formula	symmetry	system	method	remark	result	observed
rock-salt NaCl	Fm-3m	-0.8% uniaxial strain along [110]	PBEsol	without LO-TO splitting	highest-frequency Γ mode without LO–TO splitting 174 cm-1	NaCl (Fm-3m): highest zone-centre phonon = 164 cm⁻¹ (film, far-infrared transmission)
ordered In0.75Al0.25P	P-4m2	-	PBE	-	mean atomic volume 24.8 Å³/atom	-
TaNb2	Fd-3m	same cell size and shape as TaV2	r2SCAN	-	electrical resistivity at 300 K 13.3 μΩ cm	-
Sn3PbTe4	Pm-3m	-	PBEsol	-	incompressibility 47 GPa	-